Q: What does HSE06 give for MgMo5Se8 in F-43m, cubic (constrained to the MgCr5Se8 lattice)?
A: The calculated lowest direct bandgap is 0.869 eV.

Q: What does GW (G0W0 from PBE) give for vacancy-ordered double perovskite Cs2SnCl6 in Fm-3m?
A: The calculated lowest direct bandgap is 5.151 eV.
Experimentally, it has an optical gap of 3.97 eV (cubic vacancy-ordered double perovskite, powder, UV-visible reflectance/absorption).

Q: What does HSE06 give for NbSbO5 in P4/nmm, tetragonal?
A: The calculated lowest direct bandgap is 4.133 eV.

Q: What does HISS give for Pb4GeS2Se3 in R-3m, rhombohedral (biaxial ε∥ = -1%, (11-20) plane)?
A: The calculated lowest direct bandgap is 0.774 eV.

Q: What does HSE06 give for Al2Se3 in Pna21, orthorhombic?
A: The calculated lowest direct bandgap is 1.875 eV.
Experiment gives Al2Se3 (wurtzite, P63mc) a band gap of 3.1 eV (298 K).

Task: estimate the HSE06+D3 result for TePCl in P3m1, trigonal (constrained to the TeAsCl lattice).
Answer: calculated lowest direct bandgap 1.578 eV, isotropic shear modulus μ (Hill approximation) 14.42 GPa, Hill-averaged Young's modulus 33.16 GPa, C11 74.63 GPa, C12 9.83 GPa and C13 3.18 GPa

Q: What does LDA give for Sc5Ga3N8 in C222?
A: The calculated lowest direct bandgap is 0.968 eV.

Task: estimate the HSE06 result for MgSn2S2Se in I4mm, tetragonal (constrained to the MgPb2S2Se lattice).
Answer: calculated lowest direct bandgap 0.858 eV

Q: What does HSE06@PBE give for InAlS3 in P63/mmc, hexagonal (biaxial ε∥ = -1%, (10-10) plane)?
A: The calculated lowest direct bandgap is 2.280 eV.

Task: estimate the evGW0@r2SCAN result for CsNa2TaSe3O in Cm, monoclinic (pressurized to 2 GPa).
Answer: calculated lowest direct bandgap 4.823 eV

Q: What does HSE06 give for akimotoite (MgSiO3) in R-3?
A: The calculated lowest direct bandgap is 8.306 eV and the hole effective mass (harmonic mean over directions) is 2.126 m_e.
When MgSiO3 (enstatite, Pbca) is measured, the band gap is 8.8 eV (300 K, normal-incidence specular reflectance).

Task: estimate the r2SCAN result for Ca2NbN3 in C2/c, monoclinic (-3% biaxial (010) strain at constant perpendicular cell length).
Answer: calculated lowest direct bandgap 2.676 eV

Q: What does HSE06+D3 give for beta-KrF2 (pressurized to 8 GPa)?
A: The calculated lowest direct bandgap is 5.081 eV and the hole effective mass (harmonic mean over directions) is 1.430 m_e.

Q: What does Hartree-Fock give for CSe2 in R-3c, rhombohedral (pressurized to 1 GPa)?
A: The calculated lowest direct bandgap is 8.577 eV.

Task: estimate the HSE06 result for P3Cl14Br in I4/m, tetragonal (uniaxial [110] strain of -1%).
Answer: calculated lowest direct bandgap 2.897 eV

Q: What does r2SCAN0 give for Al2Se3S2 in Cm, monoclinic (+2% [010] uniaxial strain, lateral dimensions fixed)?
A: The calculated lowest direct bandgap is 3.889 eV.

Task: estimate the r2SCAN-L result for Bi2Se2ICl in P3m1, trigonal.
Answer: calculated lowest direct bandgap 1.201 eV

Q: What does TASK give for Li3MoO3H3 in R3, rhombohedral?
A: The calculated lowest direct bandgap is 3.739 eV.

Q: What does HSE06 give for MgHg4S3Se2 in R3m, rhombohedral?
A: The calculated lowest direct bandgap is 0.274 eV.

Task: estimate the HISS result for a 2D sheet of WMoS3Se (uniaxial ΔL/L0 = +2% along the in-plane direction orthogonal to a shortest lattice vector).
Answer: calculated lowest direct bandgap 2.116 eV, elastic strain energy 5.231 meV atom⁻¹ and uniaxial stress (tension positive) 2.830 N/m

Task: estimate the HSE06 result for chalcopyrite CuGaS2 in I-42d, tetragonal (uniaxial [100] strain of -0.75%).
Answer: calculated lowest direct bandgap 2.208 eV, hole effective mass (harmonic mean over directions) 0.507 m_e, elastic strain energy 0.223 meV atom⁻¹ and uniaxial normal stress (compression negative) -0.482 GPa
In experiments on unstrained CuGaS2 (chalcopyrite, I-42d), the band gap is 2.4 eV (direct). In experiments on unstrained CuGaS2 (I-42d), the hole mass is 0.69 m_e (single crystal, Hall-effect analysis).

Task: estimate the HSE06 result for Si2CO6 in C2, monoclinic (biaxial ε∥ = +0.5%, (001) plane).
Answer: calculated lowest direct bandgap 8.296 eV

Task: estimate the HSE06 result for BaScCuSe3 in Cmcm (+3% uniaxial strain along [100], other dimensions held).
Answer: calculated lowest direct bandgap 1.900 eV

Q: What does LAK give for RbKLiP in P21/m?
A: The calculated lowest direct bandgap is 1.622 eV.

Task: estimate the vdW-DF-C09 result for AgZn2ScSe4 in Pm, monoclinic.
Answer: calculated lowest direct bandgap 1.087 eV

Q: What does r2SCAN give for Li2MgSnS4 in I-4, tetragonal?
A: The calculated lowest direct bandgap is 3.047 eV.

Task: estimate the HSE06 result for InScN2 in P-3m1.
Answer: calculated lowest direct bandgap 2.094 eV

Q: What does PBEsol give for Mg2SnS2Te in P3m1, trigonal?
A: The calculated lowest direct bandgap is 1.360 eV.

Q: What does HSE06+D3 give for CH7N3O3 in P21/c?
A: The calculated lowest direct bandgap is 5.458 eV.

Q: What does HSE12 give for Hg3Zn5S5Se3 in P3m1, trigonal?
A: The calculated lowest direct bandgap is 0.987 eV.

Q: What does HISS give for CaHgAs in C2/m, monoclinic (remark: doubtful)?
A: The calculated lowest direct bandgap is 1.333 eV.

Q: What does DD-r2SCANH give for C3H6N6O5 in P21/c, monoclinic (pressurized to 3 GPa)?
A: The calculated lowest direct bandgap is 4.520 eV.